First-principles data

Formula; Symmetry; System; Theory; Average volume per atom [Å³ per atom]; experiment
sphalerite ZnTe; -; +2.25% biaxial strain in the (001) plane; PBEsol; 28.5; unstrained ZnTe (F-43m): volume = 28.22 Å³/atom (diffraction)
In2PAs; P3m1; -; PBE+D3; 27.6; -
SnSi4Ge5; Cm; -; r2SCAN; 22.6; -
aluminum phosphide (AlP); P-6m2; -; r2SCAN; 16.6; -
intermetallic Mg2PdZn; P4/mmm; -; PET-OMat-S (machine-learned potential); 17.0; -
CoNiSi4; P4/mmm; -; PBEsol; 12.6; -
magnesium hafnium titanium oxide (Mg4HfTiO8); P222_1; -; SevenNet-0 (machine-learned potential); 11.5; -
titanium tantalum aluminum carbide (TiTaAlC); P-3m1; P-3m1 order with 0% unlike pairs; MACE-MPA-0 (machine-learned potential); 14.1; -